DFT results

r2SCAN run on YPdSi (yttrium palladium silicide) [P4/nmm] finished: energy of formation = -0.89 eV per atom
optB86b-vdW run on NaMgSb [R-3m] finished: energy of formation = -0.51 eV per atom
r²SCAN+rVV10 run on HgS (mercury sulfide) [C2/c] finished: energy of formation = -0.21 eV per atom [experimental value: HgS (P3121): formation enthalpy -58.16 kJ/mol (298 K, red form)]
r²SCAN+rVV10 run on IrVO4 (iridium vanadium oxide) [P21] finished: energy of formation = -1.80 eV per atom
r2SCAN run on CaCo2RuB2 (calcium cobalt ruthenium boride) [Cmmm], ISPIN = 1 finished: energy of formation = -0.23 eV per atom
PBE run on Sr5Sn3 [I4/mcm] finished: energy of formation = -0.64 eV per atom
HSEsol run on BaTe3 (barium telluride) [P-421m] finished: energy of formation = -1.05 eV per atom
r2SCAN run on CdSbO2F [P21/m] finished: energy of formation = -1.72 eV per atom
r2SCAN run on CsFeMo2O8 [P-3m1] finished: energy of formation = -2.09 eV per atom
r2SCAN run on CaB8O7N4 [P1] finished: energy of formation = -2.18 eV per atom
r2SCAN run on Li3OsO4 (lithium osmium oxide) [Fdd2] finished: energy of formation = -1.75 eV per atom
r²SCAN+rVV10 run on KHSiO3 [Cmce] finished: energy of formation = -2.38 eV per atom
r2SCAN run on Ti2Co3Sn intermetallic [P-3m1] finished: energy of formation = -0.39 eV per atom
r²SCAN+U run on BaCr2F6 [I4122] finished: energy of formation = -3.11 eV per atom
r2SCAN run on KMnSb2 (potassium manganese antimonide) [P4/nmm] finished: energy of formation = -0.37 eV per atom
r²SCAN+U run on Na2CoSi4O10 [P-1] finished: energy of formation = -2.74 eV per atom
PBE run on Ta2CTe2 [P-3m1] finished: energy of formation = -0.48 eV per atom
PBE run on AgCuS [Cmcm] finished: energy of formation = -0.11 eV per atom
r2SCAN run on NaHSO4 [P1] finished: energy of formation = -1.59 eV per atom [experimental value: NaHSO4 (P-1): formation enthalpy -1132.2 kJ/mol]
r2SCAN run on TiSnTe (titanium tin telluride) [P4/nmm] finished: energy of formation = -0.44 eV per atom
r2SCAN run on Nb2V2IrAl [Cmcm] finished: energy of formation = -0.48 eV per atom
r²SCAN+U run on Fe5O8 [F-43m] finished: energy of formation = -1.46 eV per atom
r2SCAN run on CsTlPb intermetallic [I-42m] finished: energy of formation = -0.17 eV per atom
r2SCAN run on rhombohedral YOCl finished: energy of formation = -3.44 eV per atom [experimental value: YOCl (P4/nmm): formation enthalpy -3.472 eV/atom (powder, 298 K, solution calorimetry in 4 N HCl)]